Calculated properties

We ran AM05 on B2 RuAl (Pm-3m) (-1.5% biaxial strain in the (111) plane) and found that its mean atomic volume is 13 Å³/atom. Experimentally, unstrained RuAl (Pm-3m) has a volume of 13.39 Å³/atom (diffraction).

We ran EAM (force field) on FeNi2 (I4/mmm, no. 139) ((001) biaxial strain, ε = +2.4%) and found that its mean atomic volume is 11 Å³/atom.

When hexagonal CsMgCl3 (P63/mmc) (+0.75% uniaxial strain along [0001]) is calculated with LDA, the mean atomic volume is 26 Å³/atom.

We ran PBEsol+D3(BJ) on Ga3AlN2P2 (Cmm2, no. 35) ((001) biaxial strain, ε = +3.6%) and found that its mean atomic volume is 16 Å³/atom.

We ran r²SCAN+SOC on α-Ti3AlC2 and found that its mean atomic volume is 13 Å³/atom.

We ran PBE on Y5Co4Si6 (Immm, no. 71) and found that its mean atomic volume is 18 Å³/atom.

We ran PBE on In (R-3m, no. 166) and found that its mean atomic volume is 28 Å³/atom. Experimentally, In (I4/mmm) has a volume of 26.02 Å³/atom (diffraction).

We ran PBEsol on NbTi4N5 (R-3m, no. 166) and found that its mean atomic volume is 10 Å³/atom.

When LaYCo4P4 (C2/m, no. 12) (AFM, alternating (110) planes) is calculated with PBE, the mean atomic volume is 14 Å³/atom.

When HgS (P3_121, no. 152) (at 4 GPa) is calculated with optB88-vdW, the mean atomic volume is 21 Å³/atom. In the lab, HgS (P3221) at ambient pressure shows a volume of 23.55 Å³/atom (diffraction).

When Ba2CaSi6 (P-3m1, no. 164) is calculated with PET-OMat-S (machine-learned potential), the mean atomic volume is 24 Å³/atom.

We ran MACE-MPA-0 (machine-learned potential) on HgZnSe2 (P3m1, no. 156) ((10-10) biaxial strain, ε = +1.6%) and found that its mean atomic volume is 28 Å³/atom.